At the derived from displacements and Berry phases for the dielectric response (r²SCAN+U) level, Rh2O3(II)-type Fe2O3 in Pbcn shows an average frequency of the IR-active modes of 277 1/cm.
According to r²SCAN's bands fitted to HSE06's (with spin-orbit coupling), ScBi3S6 in R-3 has a band-gap energy of the bands employed, from HSE06 with spin-orbit coupling (SOC) of 1.78 eV.
According to r2SCAN, the (01-18) surface of Ti2VMo2 in R-3m has a surface energy of 2.45 J/m².
According to r2SCAN, Mn2Ba3O8 in R-3m (temperature: 100, grain: 150) has a four-phonon scattering rate of heat-carrying phonons normalized to their total rate at 100 K (Boltzmann equation, r2SCAN functional) of 24.6 % and a thermal-conductivity-weighted median phonon mean free path at 100 K from r2SCAN BTE calculations of 22.5 nm.
According to HSE06, Cu2InAlSe2S2 in C2 has a mean atomic volume of 21.7 A^3/atom.
At the r²SCAN+U level, WTiNiO6 in P4_2nm shows a magnetization M of 0.00 μB/atom.
At the r2SCAN level, AlAgGeSe4 in I-4 shows a mean atomic volume of 25.4 A^3/atom.
Experiment gives AlN (P63mc) a formation enthalpy of -75.6 kcal/mol (hexagonal, 298 K). At the r2SCAN level, wurtzite AlN shows a ΔHf of -1.64 eV/atom.
Experimentally, ZnSnSb2 (I-42d) has a thermal conductivity of 4.1 W/(m K) (polycrystal, 85% dense, 295 K, less the electrons' part, laser flash). At the r²SCAN+rVV10 level, ZnSnSb2 in I-42d shows a lattice thermal conductivity κa at 300 K from r2SCAN BTE calculations of 12.60 W/mK, a κL along b at 300 K (r2SCAN, phonon BTE) of 12.60 W/mK, a lattice thermal conductivity along the c axis at 300 K (BTE, r2SCAN) of 12.00 W/mK, a thermal-conductivity-weighted median phonon mean free path at 300 K from r2SCAN BTE calculations of 183.9 nm, an average lattice thermal conductivity κL at 300 K without isotope scattering (Boltzmann transport equation, r2SCAN) of 12.67 W/mK and a four-phonon scattering rate of heat-carrying phonons normalized to their total rate at 300 K (Boltzmann equation, r2SCAN functional) of 15.0 %.
At the r²SCANh level, KInO2 in R-3m shows a magnetization M of 0.00 μB/atom.
At the r2SCAN level, the (10-11) surface of Mo3V3Si2 in R32 shows a surface energy of 2.95 J/m².
At the r2SCAN level, In11Ni6La5 in Cmmm shows a ΔHf of -0.52 eV/atom.
According to G0W0@r²SCAN, Na2Sr4N in I41/amd has a G0W0 electron lifetime at 2 eV of 2.9 fs, an inelastic mean free path (IMFP) of 2 eV electrons from G₀W₀ of 0.6 nm, an inelastic mean free path (IMFP) of 5 eV electrons from G₀W₀ of 0.2 nm, a quasihole lifetime at 2 eV from one-shot GW of 3.8 fs and an inelastic mean free path (IMFP) of 2 eV holes from G₀W₀ of 0.9 nm.
When Al2Y (Fd-3m) is measured, the bulk modulus is 80 GPa. At the r2SCAN level, Al2Y in Fd-3m shows a bulk modulus of 86 GPa.
According to HSE06, CdAg2GeTe2Se2 in C2 has a calculated E_gap of 0.72 eV.
At the HSE06 level, InScS3 in Cmc2_1 (remark: without LO-TO splitting) shows a top zone-centre optical mode of 371 1/cm.